Benchmark for beta-SrCN2 (R-3m)

Lattice constant a
- expt.: 3.973 Å (293 K, diffraction)
- calculated, r2SCAN+rVV10: 3.947 Å
- calculated, RPBE: 4.072 Å
- calculated, PBE0: 3.983 Å
- calculated, r2SCAN+D4: 3.957 Å
- calculated, HSE06: 3.986 Å
- calculated, PBEsol: 3.946 Å
- calculated, HSEsol: 3.939 Å
- calculated, r2SCAN: 3.975 Å
- calculated, PBE: 4.004 Å
- calculated, revPBE+D3: 3.989 Å
- calculated, r2SCAN+D3: 3.952 Å
- calculated, MS2: 3.971 Å
- calculated, revTPSS: 3.998 Å
- calculated, LDA: 3.878 Å

Volume
- expt.: 17.12 Å³/atom (293 K, diffraction)
- calculated, revPBE+D3: 17.63 Å³/atom
- calculated, optB88-vdW: 17.36 Å³/atom
- calculated, AFQMC on the volume (with the RPA's size correction): 17.02 Å³/atom
- calculated, PET-OMat-S (machine-learned potential): 17.68 Å³/atom
- calculated, PET-OMAD-S (machine-learned potential): 16.84 Å³/atom
- calculated, r2SCAN: 17.19 Å³/atom
- calculated, PBE: 17.53 Å³/atom
- calculated, PBEsol: 16.92 Å³/atom
- calculated, HSE06: 17.25 Å³/atom
- calculated, HSE06+D3: 16.75 Å³/atom
- calculated, B3LYP: 17.65 Å³/atom
- calculated, PBE0: 17.24 Å³/atom
- calculated, LDA: 16.24 Å³/atom
- calculated, AM05: 17.14 Å³/atom

Lattice constant c
- expt.: 15.028 Å (293 K, diffraction)
- calculated, AM05: 15.05 Å
- calculated, vdW-DF-cx: 15.12 Å
- calculated, RPBE: 15.25 Å
- calculated, PBE0: 15.05 Å
- calculated, revPBE: 15.22 Å
- calculated, r2SCANh: 15.07 Å
- calculated, LDA: 14.96 Å
- calculated, BLYP: 15.29 Å
- calculated, B3LYP: 15.18 Å
- calculated, r2SCAN+rVV10: 15.09 Å
- calculated, PBEsol: 15.07 Å
- calculated, r2SCAN: 15.13 Å
- calculated, HSE06: 15.06 Å
- calculated, PBE: 15.16 Å